Calculated properties

Within GGA-PBEsol, Ga2Al3As5 (C2) is found to have a volume of 22.8 Å³/atom.
Ba2MnTeO6 (Fm-3m) (biaxially strained by -0.75% in the (001) plane) was studied in r²SCAN (remark: not the ground state), where its volume equals 13.8 Å³/atom. Measurements on unstrained Ba2MnTeO6 (Fm-3m) find a volume of 13.84 Å³/atom (100 K, diffraction).
CsNbCl6 (R-3) (at p = 8 GPa) was studied in r²SCAN, where its volume equals 22.8 Å³/atom.
Within rVV10, Hf2SnS3Se3 (P3m1) (biaxially strained by +1.5% in the (0001) plane) is found to have a volume of 25.0 Å³/atom.
Within HISS+SOC, SrCaPt2Ga (Imm2) is found to have a volume of 22.5 Å³/atom.
Within MS-B86bl, A15 Cr3Pt (at p = 1.5 GPa) is found to have a volume of 12.2 Å³/atom. Measurements on Cr3Pt (Pm-3n) at ambient pressure find a volume of 13.03 Å³/atom (diffraction).
Within PET-OMat-S (machine-learned potential), BaAuSi (P-6m2) is found to have a volume of 27.6 Å³/atom.
Within PET-OMAD-S (machine-learned potential), MgHfCu2Ga2 (P-3m1) is found to have a volume of 15.7 Å³/atom.